Formula; Space group; measured; Functional; Atomic volume [Å^3/atom]
antifluorite Rb2S; Fm-3m; volume = 37.31 Å³/atom (diffraction); DFT-r2SCAN; 39.4
FeBr2; P-3m1; volume = 25.63 Å³/atom (293 K, diffraction); r2SCAN+rVV10; 24.9
tetragonal barium molybdate(VI); -; volume = 16.67 Å³/atom (298 K, diffraction); r2SCAN, at 300 K with vibrations; 17.0
K4Nb2S11; Pca21; volume = 25.87 Å³/atom (293 K, diffraction); DFT-r2SCAN; 26.5